Computed values

Within MACE-MPA-0 (machine-learned potential), the neutral point defect V_Ru in ScRuP in P-62m, hexagonal (27-atom host supercell, chemical potentials taken from the elemental phases) is found to have a formation energy of 1.40 eV.
Within PBEsol, the (001) surface of WMo2Si6 in Immm (9.6 Å film) is found to have a work function of 4.85 eV.
Within PBE+D3(BJ), a (100)-oriented MgCu2SnSe4 surface in C2/m, monoclinic (6.3 Å thin film) is found to have a work function of 5.30 eV.
The (010) surface of TaW in Cmme (9.2 Å film) was studied in r2SCAN, where its mean distance to the nearest neighbour equals 2.738 Å, its distance between the film's outermost nuclei equals 6.933 Å and its shortest distance between two atoms equals 2.682 Å.
Within PBE, MgZn2Cd3O6 in Cm, monoclinic is found to have a hole mass (harmonic mean over directions) of 0.306 m_e and an energy of mixing from MgZn5O6 and MgCd5O6 in the Cm structure of 14.15 meV/atom.
Within PBE, TaWS3Se in P3m1, trigonal is found to have a density of states within about 0.4 eV of the Fermi level of 0.356 states/eV per atom.
Within PBEsol, a (11-20)-oriented KMo2AgC2 surface in P-6m2, hexagonal (6.2 Å thin film) is found to have a mean distance to the nearest neighbour of 2.243 Å, a distance between the film's outermost nuclei of 6.345 Å and a shortest distance between two atoms of 1.880 Å.
Within PBEsol, a (010)-oriented Nb2Cr2CN surface in P2_1/m, monoclinic (4.6 Å thin film) (remark: doubtful) is found to have a density of states within about 0.2 eV of the Fermi level of 0.768 states/eV per atom, a spin polarisation near the Fermi level of 29.54 % and a largest spin moment on one atom of 1.927 μB.
Within r2SCAN, a 2D sheet of WTeSe (remark: doubtful) is found to have an electron affinity of 4.53 eV.
Within Tersoff (force field), CSi7 in R3m, rhombohedral is found to have a volume of 17.3 Å³/atom.
W2S3Se in P2_1/m, monoclinic was studied in LDA, where its computed smallest direct gap equals 1.331 eV.
Within PET-OMat-S (machine-learned potential), a neutral Mo vacancy in WMoSi4 in C2/m (36-atom cell, from the pure elements) is found to have a formation energy of 3.99 eV.
Within r2SCAN+D3(BJ), a 2D sheet of Bi3SbSe3Te3 in Cm, monoclinic (2 monolayers) is found to have a hole mass (harmonic mean over directions) of 0.398 m_e.
Within LDA, a (100)-oriented Ge2Si surface in Pmn2_1, orthorhombic (film thickness: 8.0 Å, termination: H) is found to have an electron affinity of 3.54 eV.
Within RPBE, a (001)-oriented WGeSi surface in Cmcm, orthorhombic (11.6 Å thin film) is found to have a work function of 4.26 eV.
Sn2Si4C3Ge3 in P3m1 was studied in PET-OMAD-S (machine-learned potential), where its elastic constant C44 equals 43.02 GPa, its Poisson's ratio (Hill average) equals 0.277 and its Vickers hardness (empirical estimate) equals 8.042 GPa.
Within PET-OMat-S (machine-learned potential), a neutral Ta vacancy in θ-TaN in P-6m2 (36-atom cell, N-rich) is found to have a formation energy of -0.08 eV.
Within optB86b-vdW, Hf4C3N in Pm-3m, cubic is found to have a volume of 12.2 Å³/atom.
Within r2SCAN+rVV10, a (0001)-oriented beta-silicon nitride surface (7.3 Å thin film) is found to have a computed smallest direct gap of 2.257 eV. In experiments on bulk Si3N4 (cubic spinel, Fd-3m), the band gap is 4.8 eV (powder, soft X-ray absorption and emission spectroscopy).
Within PBEsol, a (11-20)-oriented w-boron nitride surface (3.8 Å thin film) is found to have an ionization potential of 6.26 eV.
ScZnInO4 in R3m was studied in HSE06, where its computed widest gap near the Fermi level equals 3.425 eV and its computed gap between filled and empty levels equals 3.425 eV.
CdZnO2 in Pmc2_1, orthorhombic was studied in MACE-MPA-0+D3(BJ) (machine-learned potential), where its volume equals 14.2 Å³/atom.
The neutral point defect Hg_Se in CdHgSSe in R3m, rhombohedral (-3% biaxial strain in the (0001) plane of the ordered structure, 28-atom supercell, referenced to the pure elements) was studied in PET-OMat-S (machine-learned potential), where its formation energy equals 1.98 eV.
The point defect Sb_Se (site 3 of 4) in Hf2ZrS2Se4 in P3m1, trigonal (1/16 substitution) was studied in LDA (remark: doubtful: it includes the strain energy of another functional's geometry), where its substitution energy equals 2.28 eV.
ScNbPTe2 in R3m, rhombohedral was studied in PBE+D3(BJ), where its density of states within about 0.2 eV of the Fermi level equals 0.686 states/eV per atom.
Li2AgP in P6_3/mmc, hexagonal was studied in PBE, where its formation energy equals -0.51 eV/atom.
The neutral point defect V_N in zirconium nitride in P6_3/mmc, hexagonal (zirconium-rich, 36 atoms/cell) was studied in r2SCAN (remark: doubtful: it includes the strain energy of another functional's geometry), where its formation energy equals -0.14 eV.
a (110)-oriented CsCl-type potassium chloride surface (13.2 Å thin film) was studied in r2SCAN, where its electron affinity equals 0.73 eV. Measurements on KCl (Fm-3m) find an electron affinity of 0.4 eV.
A neutral Na vacancy (site 1 of 2) in Na2H6SeSO10 in P1 (40-atom cell, from the pure elements) was studied in LDA (remark: doubtful: it includes the strain energy of another functional's geometry), where its formation energy equals 6.03 eV.
Within PBEsol, the (010) surface of HfZrNbN3 in Imm2 (9.0 Å film) (remark: doubtful: it includes the strain energy of another functional's geometry) is found to have a surface energy of 1.82 J/m2.
A sheet of InI in Cmcm (2 layers) was studied in rev-vdW-DF2, where its cleavage energy equals 0.36 J/m2.
Within LDA, a sheet of CrSiTeS2 (remark: not the ground state; doubtful: it includes the strain energy of another functional's geometry) is found to have a formation energy of -0.44 eV/atom.